| Crystal | Symmetry | Case | lab value | Theory | Remark | Volume [Å³ per atom] |
|---|---|---|---|---|---|---|
| tetragonal Sc₄RhCu₃ | P4/mmm, no. 123 | - | - | PBEsol | - | 16.5 |
| monoclinic CuV₃O₈ | C2/m, no. 12 | - | - | PBEsol | - | 12.5 |
| C4H6I2N2Zn | Cmcm | at 0.5 GPa | C4H6I2N2Zn (Cmcm) at ambient pressure: volume = 17.37 Å³/atom (220 K, diffraction) | rVV10 | - | 16.1 |
| rhombohedral WTaCo₃Ir | R3m, no. 160 | - | - | HSE06 | - | 13.0 |
| triclinic GaSe₂ | P1, no. 1 | - | - | PBEsol | - | 23.9 |
| tetragonal BaZn₂Bi₂ | I4/mmm, no. 139 | +1.5% strain applied along the [110] axis | - | r2SCAN | - | 28.4 |
| Sc2PdSb3 | P-4m2 | +0.75% biaxial strain in the (001) plane | - | SevenNet-l3i5 (machine-learned potential) | doubtful: it relaxed to a cell whose proportions differ from the given one's by over 8% | 22.7 |
| tetragonal Cs₂MgSnSe₄ | I4̄2m, no. 121 | - | - | B1WC | - | 31.8 |
| LiGaGeSe4 | I-4 | - | - | GAM | - | 27.0 |
| triclinic C₂₄H₁₅F₆O₈BiS₈ | P1̄, no. 2 | - | - | rVV10 | - | 11.4 |
| cubic methane (CH₄) | I4̄3m, no. 217 | - | - | PET-OMAD-S+D3(BJ) (machine-learned potential) | - | 8.9 |
| AuCu2Hg | I-4m2 | - | - | BEEF-vdW | - | 16.6 |